Computed values

According to MACE-MPA-0 (machine-learned potential), V4Co5RhPt2 (Cm) has a transverse wave speed cT in a polycrystalline solid of 2.960 km s⁻¹ and a θD^el of 423.0 K. According to DFT-r2SCAN, Ag8Ni(110) (No. 139) (6.0 Å thick film) has a ⟨dNN⟩ of 2.776 Å, an extent of the slab's atomic coordinates along the surface normal of 3.931 Å and a separation of the closest pair of atoms of 2.765 Å. At the MACE-MPA-0 (machine-learned potential) level, GaLa4Sb (No. 15) (remark: without LO-TO splitting) shows a maximum zone-center phonon frequency (no LO-TO splitting) of 114 1/cm. According to HISS, Ca6O5F(010) (No. 12) (10.1 Å thick film) has a work function φ of 3.1 eV. According to DFT-PBEsol, Hf(Sc) (site 2 of 5) in Sc2Te3 (scandium sesquitelluride) (No. 2) (1 out of 16) has an energy of substitution of 1.1 eV. According to DFT-r2SCAN, Zr substituting for Sr in Sr2Pt2Sn (P-1) (1 in 12) has a lattice constant a of 5.903 Å, a b-axis lattice constant of 5.835 Å, a lattice parameter c of 8.411 Å, a doped-site bond distance d_avg, averaged over the 15 nearest neighbours of 3.407 Å and a relative variation of the volume per atom of -2.212 %. At the PBEsol+DMFT level, Ta5Co (P2/m) shows a max. long-lived d moment (PM state) of 0.517 μ_B, a largest instantaneous d-shell moment m_inst of 1.552 μ_B and a quasiparticle mass renormalisation of 1.435. According to DFT-HSE06, v(Se)[0] in ordered GeSe0.25Te0.75 (No. 8) (32-atom host supercell) has a theoretical widest gap in the density of states around EF of 0.305 eV and a theoretical E_LUMO − E_HOMO of 0.305 eV. At the DFT-PBEsol level, PtCoFe2(100) (No. 119) (5.4 Å thick film) shows a ⟨dNN⟩ of 2.498 Å, an extent of the slab's atomic coordinates along the surface normal of 3.643 Å and a separation of the closest pair of atoms of 2.474 Å. According to SevenNet-l3i5 (machine-learned potential), a neutral Cd interstitial in Cd2OS (P3m1) (36-atom cell, from the pure elements) has a ΔEf of 0.9 eV. According to r2SCAN+D3(BJ), a nanosheet of BiSbSeTe2 (No. 166) (1L nanosheet) has an energy of cleavage of 0.3 J m⁻². At the r2SCAN+SOC level, Ta12MoW5 (P-1) (close pair) (remark: doubtful: it includes the strain energy of another functional's geometry) shows a pair interaction energy (negative = attractive) of 0.000 eV. According to DFT-r2SCAN, 4H hexagonal metallic silver has a lattice constant a of 2.902 Å and a lattice parameter c of 9.500 Å. In experiments on Ag (P63/mmc), a = 2.886, c = 10 Å (diffraction). According to DFT-r2SCAN, Nb(Ag) in chalcopyrite silver indium disulfide (No. 122) (1 out of 8) has a lattice constant a of 5.919 Å, a lattice parameter c of 11.39 Å, a doped-site bond distance d_avg, averaged over the 4 nearest neighbours of 2.383 Å and a relative variation of the volume per atom of 1.313 %. According to SCAN+rVV10, ordered Mg0.2Zn0.8Pt(101) (No. 123) (8.5 Å thick film) (remark: doubtful: it includes the strain energy of another functional's geometry) has a surface energy per unit area of 2.2 J m⁻². At the optB88-vdW level, Ir3Ge (I4/mcm) shows a density of states within about 0.4 eV of the Fermi energy of 0.686 states/eV per atom.